{"formula": "SiO2", "sg": "Ima2, orthorhombic", "xc": "MACE-MPA-0 (machine-learned potential)", "average volume per atom [Å^3/atom]": 19, "experimental value": "SiO2 (P3121): volume = 12.56 Å³/atom (diffraction)"}
{"formula": "Sc3BBi", "sg": "Pm-3m, cubic", "xc": "r²SCAN+rVV10", "average volume per atom [Å^3/atom]": 20}
{"formula": "NaZn2BO3F2", "sg": "R32, rhombohedral", "case": "5 GPa", "xc": "DFT-PBEsol", "average volume per atom [Å^3/atom]": 11}
{"formula": "CO2", "sg": "P6_222, hexagonal", "xc": "DFT-PBEsol", "average volume per atom [Å^3/atom]": 8, "experimental value": "CO2 (Pa-3): volume = 14.82 Å³/atom (150 K, diffraction)"}
{"formula": "Sn4S3Se5", "sg": "Cm, monoclinic", "case": "(100) in-plane biaxial strain of +1%", "xc": "DFT (LDA)", "average volume per atom [Å^3/atom]": 24}
{"formula": "HfZrGe2O8", "sg": "I-4, tetragonal", "case": "(001) in-plane biaxial strain of -1.5%", "xc": "SevenNet-0 (machine-learned potential)", "average volume per atom [Å^3/atom]": 11}
{"formula": "LaInSb", "sg": "I4_1md, tetragonal", "case": "1.5 GPa", "xc": "DFT-PBE", "average volume per atom [Å^3/atom]": 31}
{"formula": "Ge2SiC", "sg": "R3m, rhombohedral", "case": "12 GPa", "xc": "GFN1-xTB (tight binding)", "average volume per atom [Å^3/atom]": 15}